Computed values

Task: estimate the DFT (PBEsol) result for the (11-20) facet of SnSi5 in P3m1, #156 (7.9 Å film, hydrogen-capped).
Answer: surface energy γ relative to the bulk crystal and gas-phase H2 0.112 J m⁻²

Task: estimate the r2SCAN meta-GGA result for the (101) facet of PtO in P42/mmc, #131 (8.0 Å film).
Answer: WF 5.52 eV

Q: What does r²SCAN+D3(BJ) give for the (11-20) facet of BeSiP2 in R3m, #160 (10.8 Å film)?
A: The electron affinity χ is 5.12 eV.

Q: What does PET-OMat-S (machine-learned potential) give for the (10-10) facet of In3Al3SbP2As3 in P31m, #157 (6.2 Å film)?
A: The surface formation energy is 0.52 J m⁻².

Task: estimate the PBEsol+D3 result for Ga4Al3InN8 in R-3m (remark: doubtful: it includes the strain energy of another functional's geometry).
Answer: ΔEf -0.77 eV atom⁻¹

Task: estimate the DFT-LDA result for a nanosheet of MnPS3 in C2/m, #12 (1 layer) (remark: not the ground state).
Answer: calculated bandgap energy 0.00 eV
Measurements on bulk MnPS3 (layered MPS3 structure, C2/m) find a band gap of 2.94 eV (5 K, optical).

Q: What does rev-vdW-DF2 give for a nanosheet of BiSbSeTe2 in P2/m, #10 (1 layer)?
A: The ΔEf is -0.18 eV atom⁻¹.

Q: What does DFT (PBEsol) give for the (110) surface of B2 FeRh in Pm-3m (8.4 Å film)?
A: The WF is 4.94 eV.

Q: What does r2SCAN meta-GGA give for a nanosheet of GeBiSbTe4 in R3m, #160 (1 layer) (remark: doubtful)?
A: The electron affinity χ is 4.75 eV.

Task: estimate the r2SCAN meta-GGA result for spinel CdGa2O4 in Fd-3m, #227.
Answer: lattice constant a 8.640 Å
As measured, it has a = 8.57 Å (spinel).

Q: What does LAK give for Ta3NbAsP3 in Cm, #8 (remark: doubtful: it includes the strain energy of another functional's geometry)?
A: The ΔEf is -0.86 eV atom⁻¹.

Task: estimate the DFT (PBE) result for the (100) facet of Pb5SeTe4 in C2/m, #12 (19.8 Å film).
Answer: calculated bandgap energy 0.80 eV

Task: estimate the DFT-LDA result for an As-for-Te substitution in WHfS2Te2 in P-6m2, #187 (1 in 8).
Answer: electronic DOS in a window of about ±0.4 eV centered on the Fermi energy 0.487 states/eV per atom

Q: What does DFT (PBEsol) give for a neutral vacancy on the N sublattice (site 7 of 16) in Si9Ge3N16 in P1, #1 (28-atom cell, from the pure elements) (remark: doubtful: it includes the strain energy of another functional's geometry)?
A: The ΔEf is 4.35 eV.

Task: estimate the HSE06 hybrid DFT result for the (10-10) facet of wurtzite HgTe in P63mc, #186 (12.0 Å film).
Answer: calculated smallest direct gap 0.994 eV
Experiment gives bulk HgTe (F-43m) a band gap of 0.0 eV (300 K).

Task: estimate the DFT (PBEsol) result for rock-salt ScSe in Fm-3m.
Answer: electronic DOS in a window of about ±0.2 eV centered on the Fermi energy 0.588 states/eV per atom and average Fermi velocity 6.713 10⁵ m/s

Q: What does DFT (PBEsol) give for the (100) facet of W4Mo in C2/m, #12 (12.9 Å film)?
A: The WF is 4.42 eV.

Task: estimate the DFT (PBEsol) result for TaW3Ge4Si4 in Cm, #8.
Answer: mean atomic volume 14.4 Å^3/atom

Q: What does DFT (PBE) give for the (11-20) surface of SnGe2SeTe2 in P3m1 (8.4 Å film) (remark: doubtful: it includes the strain energy of another functional's geometry)?
A: The surface formation energy is 0.28 J m⁻².

Task: estimate the HSE06@PBE result for the (001) facet of LiAlO2 in P41212, #92 (4.7 Å film).
Answer: IP 7.35 eV

Task: estimate the DFT (PBEsol) result for the (11-20) facet of AgCoO2 in R-3m, #166 (5.7 Å film).
Answer: IP 4.47 eV

Task: estimate the DFT (PBE) result for Pb3SnTeS3 in P4/mmm, #123 (remark: doubtful: the cell and its end members may not have kept one structure).
Answer: alloy formation enthalpy from the P4/mmm parent compounds Pb3SnS4 and Pb3SnTe4 35.61 meV atom⁻¹

Q: What does DFT (PBE) give for the (11-20) facet of Hg2AsI in R3m, #160 (4.4 Å film)?
A: The electron affinity χ is 3.37 eV.

Task: estimate the DFT-LDA result for a sheet of BiSbTe3 in R3m (2 layers) (remark: doubtful).
Answer: electron affinity χ 4.71 eV